Calculated properties

hexagonal TaRu<sub>7</sub> [#187] by BEEF-vdW -> net magnetic moment 0.0 μB per atom
triclinic Sr<sub>16</sub>Cu<sub>7</sub>MnO<sub>28</sub> [#1] by r²SCAN+U (remark: the magnetic order is undecided) -> net magnetic moment 0.1 μB per atom
hexagonal GdCo<sub>3</sub>B<sub>2</sub> [#191] by r2SCAN (remark: the magnetic order is undecided) -> net magnetic moment 0.0 μB per atom [experimental value: net moment = 1.09 μB/atom (extrapolated to 0 K and infinite field, at 4.2 K, by magnetometry, on a polycrystal)]
tetragonal PrIrP [#109] by r2SCAN (remark: 4f moments left out) -> net magnetic moment 0.0 μB per atom
cinnabar-type HgSe [#154] by r2SCAN -> net magnetic moment 0.0 μB per atom
hexagonal CaYPd<sub>8</sub>B<sub>2</sub> [#191] by r2SCAN -> net magnetic moment 0.0 μB per atom
Ge2SiAs3 [C2/m] by r²SCAN+rVV10 -> net magnetic moment 0.0 μB per atom
monoclinic CuTi<sub>2</sub>O<sub>5</sub> [#15] by r²SCAN+U -> net magnetic moment 0.0 μB per atom
Mg2Mn3O8 [P63mc] by HSE06 (remark: the magnetic order is undecided) -> net magnetic moment 0.7 μB per atom
orthorhombic Rb<sub>2</sub>KAlP<sub>2</sub> [#72] by r²SCAN+rVV10 -> net magnetic moment 0.0 μB per atom
tetragonal Ti<sub>5</sub>In<sub>2</sub>Sb [#140] by r2SCAN -> net magnetic moment 0.0 μB per atom
trigonal Co<sub>2</sub>Ga<sub>2</sub>Ge [#164] by r²SCAN+rVV10 -> net magnetic moment 0.0 μB per atom